formula	symmetry	case	lab value	theory	result
Ba16AuZr3O24	P-1	-	-	r2SCAN0	volume per atom 18.1 Å³ per atom
Na2Pd2Sb	Cmce	(010) surface	-	r2SCAN+rVV10	surface energy per unit area 0.46 J/m2
CsY3Al4Te2	P-6m2	-	-	r2SCAN	bulk modulus K 48 GPa
LaScGe	I4/mmm	-	-	r2SCAN	largest site-resolved magnetic moment 0.26 Bohr magnetons; magnetisation μ_0M 0.15 T; abs((N_↑ − N_↓)/(N_↑ + N_↓)) at E_F 61 %; ferromagnetic stabilization energy relative to the lowest competing magnetic order 9 meV per magnetic atom
SnGe9	I-4	(121) surface	-	r2SCAN+rVV10	surface energy per unit area 1.22 J/m2
AgBiS2	R-3m	-	AgBiS2 (alloy, Fm-3m): band gap = 0.79 eV (photothermal deflection spectroscopy)	r2SCAN+rVV10	calculated VBM–CBM gap 0.74 eV
Ta2FeCo3Al2	Pn-3m	-	-	r2SCAN	G 122 GPa; Young's modulus of elasticity 305 GPa
In2Se	P-3m1	(01-11) surface	-	r2SCAN+rVV10	WF 3.63 eV